DFT results

DFT (r2SCAN) gives Ba<sub>2</sub>Ga<sub>3</sub>Ge [Fmmm, no. 69] an atomic volume of 28.3 A^3/atom.
DFT (r2SCAN) predicts that La<sub>3</sub>AlGe [Fmmm, no. 69] has an atomic volume of 28.6 A^3/atom.
DFT (r2SCAN) predicts that CuAlCr<sub>4</sub>S<sub>8</sub> [F-43m, no. 216] has an atomic volume of 17.5 A^3/atom.
DFT (r2SCAN) predicts that Pr<sub>2</sub>C<sub>2</sub>Te [C2/c, no. 15] has an atomic volume of 23.1 A^3/atom.
r2SCAN+U gives CaNiO<sub>2</sub> [R-3m, no. 166] an atomic volume of 11.1 A^3/atom.
DFT (r2SCAN) predicts that Al<sub>2</sub>CTe [Pna2<sub>1</sub>, no. 33] has an atomic volume of 18.7 A^3/atom.
Experiment gives Sm2MnTiO6 (P21/c) a volume of 12.14 Å³/atom (diffraction). r2SCAN+U+rVV10 gives Sm2MnTiO6 [P21/c] an atomic volume of 12.1 A^3/atom.
HSEsol predicts that CaHg<sub>7</sub>Zn<sub>24</sub>Se<sub>32</sub> [Cm, no. 8] has an atomic volume of 23.9 A^3/atom.
hybrid DFT (HSE06) predicts that BaSn(AsO4)2 [C2/m] has an atomic volume of 15.4 A^3/atom.
r2SCAN+rVV10 predicts that SrCaI<sub>4</sub> [P2/m, no. 10] has an atomic volume of 42.7 A^3/atom.
DFT (r2SCAN) gives Ni<sub>3</sub>Pt<sub>4</sub>Ga [I4/mmm, no. 139] an atomic volume of 13.4 A^3/atom.
r2SCAN+U+rVV10 predicts that Mn3PtO8 [R-3m] has an atomic volume of 10.8 A^3/atom.
r2SCAN+rVV10 predicts that Cd<sub>8</sub>Zn<sub>23</sub>PdTe<sub>32</sub> [P-42m, no. 111] has an atomic volume of 29.6 A^3/atom.
DFT (r2SCAN) predicts that Sc<sub>2</sub>Nb<sub>3</sub>Si<sub>3</sub> [Cmcm, no. 63] has an atomic volume of 17.3 A^3/atom.
r2SCAN+rVV10 predicts that WAs2 [C2/m] (no spin) has an atomic volume of 16.9 A^3/atom.
Experimentally, MnTiO3 (R-3) has a volume of 10.89 Å³/atom (diffraction). r2SCAN0 predicts that pyrophanite (manganese titanate) [R-3, no. 148] has an atomic volume of 10.7 A^3/atom.
DFT (r2SCAN) gives CaZn<sub>2</sub>O<sub>3</sub> [Immm, no. 71] an atomic volume of 11.5 A^3/atom.
hybrid DFT (HSE06) gives MgHgCd<sub>2</sub>S<sub>4</sub> [I-42m, no. 121] an atomic volume of 24.8 A^3/atom.
DFT (r2SCAN) gives Mg<sub>2</sub>IrGa [P6<sub>3</sub>/mmc, no. 194] an atomic volume of 17.4 A^3/atom.
DFT (r2SCAN) predicts that NaY(PO<sub>4</sub>)F [C2/m, no. 12] has an atomic volume of 12.0 A^3/atom.
r2SCAN+rVV10 predicts that ZnFeCrO<sub>4</sub> [Imma, no. 74] has an atomic volume of 10.4 A^3/atom.
Experiment gives KLiTe (P4/nmm) a volume of 30.12 Å³/atom (diffraction). HSEsol gives KLiTe [P4/nmm, no. 129] an atomic volume of 29.0 A^3/atom.
r2SCAN+rVV10 gives Sc<sub>4</sub>C<sub>2</sub>Br<sub>5</sub> [C2/m, no. 12] an atomic volume of 21.2 A^3/atom.
DFT (r2SCAN) predicts that TiNb<sub>2</sub>C [C2/m, no. 12] has an atomic volume of 15.2 A^3/atom.
DFT (r2SCAN) gives Zr<sub>2</sub>TiN [C222<sub>1</sub>, no. 20] an atomic volume of 16.8 A^3/atom.
r2SCAN+rVV10 gives DyBiSe<sub>3</sub> [Pnma, no. 62] an atomic volume of 26.1 A^3/atom.
DFT (r2SCAN) predicts that Sr<sub>2</sub>MgGa<sub>3</sub> [Cm, no. 8] has an atomic volume of 25.2 A^3/atom.
Measurements on In2VO5 (Pnma) find a volume of 11.62 Å³/atom (diffraction). DFT (r2SCAN) gives In<sub>2</sub>VO<sub>5</sub> [Pnma, no. 62] an atomic volume of 11.7 A^3/atom.
DFT (r2SCAN) predicts that Co(ClO<sub>4</sub>)<sub>2</sub> (cobalt(II) perchlorate) [R-3, no. 148] has an atomic volume of 13.4 A^3/atom.
As measured, ZrGe2 (Cmcm) has a volume of 17.78 Å³/atom (diffraction). r2SCAN+rVV10 predicts that ZrGe<sub>2</sub> (zirconium digermanide) [Cmcm, no. 63] has an atomic volume of 18.1 A^3/atom.
r2SCAN0 predicts that SnGeF<sub>6</sub> [Fm-3m, no. 225] has an atomic volume of 18.2 A^3/atom.
Measurements on ScCo (Pm-3m) find a volume of 15.55 Å³/atom (diffraction). DFT (r2SCAN) predicts that ScCo [Pm-3m] has an atomic volume of 15.4 A^3/atom.